Q: What does rMS-RPBEl give for Ti$_4$Ru$_2$NiAl$_9$ in P4mm (uniaxially strained by +3% along [001])?
A: The density of states within about 0.4 eV of the Fermi level is 0.662 states/eV per atom.

Q: What does HSE06 give for Co$_3$Pd in Pmmn?
A: The volume is 13.1 Å³ per atom.

Q: What does LDA give for CuCo$_2$Sn$_2$ in Pmma?
A: The net moment is 0.04 μB per atom.

Task: estimate the r²SCAN result for MnRh$_5$Ni$_2$ in I4/mmm.
Answer: energy of formation -0.07 eV per atom

Task: estimate the r²SCAN result for LiYbAg$_2$Sb$_2$ in P$\bar{3}$m1 ((0001) plane strained biaxially by -1.5%) (remark: doubtful: the average over energy may be far from the value at the Fermi level itself, and can even change the other way).
Answer: density of states within about 0.2 eV of the Fermi level 1.141 states/eV per atom

Q: What does PET-OMat-S (machine-learned potential) give for B19 TiAu in Pmma (-1.5% uniaxial strain along [010])?
A: The volume is 17.0 Å³ per atom.
Experimentally, unstrained TiAu (Pm-3m) has a volume of 17.23 Å³/atom (diffraction).

Q: What does r²SCAN give for CrMnPt$_6$ in P4/mmm ((110) plane strained biaxially by -2%)?
A: The strain normal to the (110) plane is 2.243 %.

Q: What does SevenNet-l3i5+D3(BJ) (machine-learned potential) give for LaFCl$_2$ in P6$_3$/mmc ((0001) plane strained biaxially by +1.6%)?
A: The energy relative to the unstrained cell is 5.526 meV/atom and the mean in-plane stress, positive in tension is 2.245 GPa.